Calculated properties

1. orthorhombic RuOsGe₃ [Pbcn]: r²SCAN+rVV10 ρ 11.16 g/cm^3, E_compound − E_competing phases -6 meV/atom, atomization energy per atom 5.71 eV per atom
2. monoclinic AgMgF₅ [C2/c]: r²SCAN with independent particles and HSE06's gap, at 589 nm refractive-index anisotropy Δn at 589 nm (when below the direct energy gap) 0.538, index of refraction at λ = 589 nm (if hν is below the direct bandgap) 2.04
3. rhombohedral AgIn [R3̄m]: r2SCAN net magnetization 0.00 Bohr magnetons per atom
4. cubic lead chloride (PbCl₂) [Fm3̄m]: r²SCAN+rVV10 calculated minimum direct band gap 4.48 eV [experiment: PbCl2 (orthorhombic, Pnma): band gap 4.86 eV (5 K, from n=1 and n=2 excitons, assumed hydrogenic, exciton series)]
5. In2Ge3Se2Cl2 [Cm]: r²SCAN+rVV10 mean atomic volume 27.0 Å³/atom
6. orthorhombic chromium tetraboride (CrB₄) [Pnnm]: r2SCAN mean atomic volume 7.3 Å³/atom [experiment: CrB4 (Immm): volume 7.45 Å³/atom (diffraction)]
7. Zr₂CBr₂ MXene: rev-vdW-DF2 ρ 5.89 g/cm^3, E_compound − E_competing phases -121 meV/atom, Fermi-level density of states 0.24 per eV per atom
8. monoclinic IrSiAs₃ [P2₁]: r²SCAN, of the electrons alone, at long wavelengths optical refractive index 4.335, Δn 0.186
9. monoclinic Te₃O₅F₂ [P2₁]: r²SCAN+rVV10 mean atomic volume 15.5 Å³/atom
10. orthorhombic LiCuBe [Imma]: r2SCAN mean atomic volume 11.5 Å³/atom
11. monoclinic lithium boron nitride (Li₃BN₂) [C2/m]: r²SCAN+rVV10 E_compound − E_competing phases 18 meV/atom
12. TeBr2 [Cmcm]: r²SCAN+D4 calculated Eg 0.25 eV
13. monoclinic pertechnetyl fluoride (TcO₃F) [P2₁/c]: HSE06 calculated minimum direct band gap 4.33 eV
14. rhombohedral thallium(III) bromide (TlBr₃) [R3̄m]: r²SCAN+rVV10 mean atomic volume 30.7 Å³/atom
15. hexagonal LiCaPdH₃ [P6₃/mmc]: r2SCAN ρ 3.66 g/cm^3, E_compound − E_competing phases 64 meV/atom, atomization energy per atom 2.97 eV per atom
16. MoPSe2 [P-3m1]: r²SCAN+D4 E_form -0.56 eV per atom